* Li₂CdZnAs₂ (R3m, #160): rVV10 computed bandgap energy 0.00 eV
* Fe₄Ir (I4/m, #87), +3% strain applied along the [110] axis: DFT-PBEsol computed bandgap energy 0.00 eV
* Hf₂Si (dihafnium silicide) (P6₃/mmc, #194): hybrid DFT (HSE06) computed bandgap energy 0.00 eV
* ZnGaAlS2O2 (C2), +1% biaxial strain in the (001) plane: DFT (LDA) computed bandgap energy 1.15 eV
* RbN3 (R-3m), on the lattice of KN3: evGW0@r²SCAN computed bandgap energy 7.14 eV
* TeBr₃ (Cm, #8), at a pressure of 1 GPa: rVV10 computed bandgap energy 1.82 eV
* Y₂ZnIn (P4/mmm, #123), +2.4% [001] uniaxial strain, lateral dimensions fixed: hybrid DFT (HSE06) computed bandgap energy 0.00 eV
* Sn3PbSi2 (Imm2), +1.2% biaxial strain in the (100) plane: DFT-PBEsol computed bandgap energy 0.00 eV
* MgZrO₃ (magnesium zirconate) (Imma, #74): DD-RSH-CAM computed bandgap energy 6.00 eV
* kesterite-type copper zinc germanium sulfide, (100)-plane biaxial strain: +1%: r²SCAN+rVV10 computed bandgap energy 1.01 eV [experiment: unstrained Cu2ZnGeS4 (I-4): band gap = 2.25 eV (single crystal, spectroscopic ellipsometry at room temperature)]
* Sn₂Pb₃Si₃ (Cmm2, #35): vdW-DF-cx computed bandgap energy 0.00 eV
* Mg₃ZnO₄ (Pmmm, #47): r²SCANh computed bandgap energy 4.70 eV
* ZrTi2Se6 (R-3): r²SCAN+D3(BJ) computed bandgap energy 0.00 eV
* zinc-blende CdTe (F-43m): WC computed bandgap energy 0.52 eV [experiment: band gap = 1.44 eV (β, 300 K)]
* RhCu₇ (Fm3̄m, #225): DFT (r2SCAN) computed bandgap energy 0.00 eV
* Rb₄RuO₄ (C2/m, #12), strained +2.25% in shear between [100] and [010]: r²SCAN+D3(BJ)-ATM computed bandgap energy 0.62 eV